First-principles data

According to PET-OMat-S (machine-learned potential), trigonal Al4 Ga1 In1 Sb6 (space group P3m1) has a bulk modulus of 45 GPa.
According to MACE-MPA-0 (machine-learned potential), Heusler Ru2TiSn (on the lattice of Ru2FeSn) has a bulk modulus of 243 GPa.
At the r2SCAN level, orthorhombic Cd3 Hg3 Se8 Zn2 (space group Cmm2) shows a bulk modulus of 54 GPa.
At the MACE-MPA-0 (machine-learned potential) level, monoclinic Co1 Ir2 Ni1 Si4 (space group Pm) shows a bulk modulus of 186 GPa.
At the PET-OMat-S (machine-learned potential) level, monoclinic Ge1 Mo1 Si5 Ti2 (space group Cm) shows a bulk modulus of 141 GPa.
According to r²SCAN+D3(BJ), rock-salt CdS (space group Fm-3m) has a bulk modulus of 87 GPa. When CdS (hexagonal, P63mc) is measured, the bulk modulus is 59 GPa (293 K, polycrystal average from single-crystal data).
According to LDA, cubic N1 Sc1 (space group Fm-3m) has a bulk modulus of 230 GPa. Experimentally, N1 Sc1 (Fm-3m) has a bulk modulus of 221 GPa (powder, synchrotron XRD in a diamond anvil cell to 53.9 GPa).
According to PBEsol, orthorhombic As1 Ga3 P2 (space group Imm2) has a bulk modulus of 80 GPa.
At the LDA level, trigonal Al1 As2 Ga1 (space group P3m1) shows a bulk modulus of 76 GPa.
At the LDA level, tetragonal Mo1 O6 Re1 (space group P4/mnc) shows a bulk modulus of 112 GPa.
At the PET-OMat-S (machine-learned potential) level, orthorhombic Co1 Fe2 Ni2 Pd3 (space group Amm2) shows a bulk modulus of 156 GPa.
At the MACE-MPA-0 (machine-learned potential) level, orthorhombic Nb1 O6 Pb2 Sc1 (space group Amm2) (on the lattice of Pb2InNbO6) shows a bulk modulus of 68 GPa.
According to PBE+D3(BJ), 2H-SnS2 (space group P-3m1) has a bulk modulus of 36 GPa. When it is measured, the bulk modulus is 29 GPa (berndtite, single crystal, isothermal, linear P-V fit to 5 GPa, static compression).
At the SevenNet-l3i5 (machine-learned potential) level, cubic perovskite PbTiO3 shows a bulk modulus of 169 GPa. In experiments on PbTiO3 (tetragonal perovskite, P4mm), the bulk modulus is 88 GPa (single crystal, Brillouin light scattering).
At the PET-OMat-S (machine-learned potential) level, trigonal Ba3 Se1 Te2 (space group P3m1) (P3m1 order with 31% unlike pairs) shows a bulk modulus of 30 GPa.
According to PET-OMat-S (machine-learned potential), monoclinic Ge4 Ni2 Pd1 Pt1 (space group Pm) has a bulk modulus of 124 GPa.
At the RPBE level, WO3 (space group Pm-3m) shows a bulk modulus of 227 GPa. In the lab, WO3 (P21/c) shows a bulk modulus of 27 GPa.
According to PBEsol, trigonal Al2 B1 N3 (space group P3m1) has a bulk modulus of 231 GPa.
At the PET-MAD-S 1.6 (machine-learned potential) level, rhombohedral C1 Ge4 Pb3 Sn2 (space group R3m) shows a bulk modulus of 53 GPa.
According to PET-OMat-S (machine-learned potential), rhombohedral Al1 In4 P3 Sb2 (space group R3m) has a bulk modulus of 49 GPa.
At the PET-OMat-S (machine-learned potential) level, trigonal Cr5 Ni1 Te6 (space group P-3m1) shows a bulk modulus of 49 GPa.
At the PBEsol level, tetragonal O6 Pb2 Ti1 Zr1 (space group P4mm) shows a bulk modulus of 113 GPa. When PbZr0.5Ti0.5O3 (alloy) is measured, the bulk modulus is 76 GPa (ceramic, sample possibly porous).
According to PBEsol, Pb5Cl2Br8 (space group P4/n) has a bulk modulus of 33 GPa.
According to SevenNet-l3i5 (machine-learned potential), InGaNAs (space group R3m) has a bulk modulus of 73 GPa.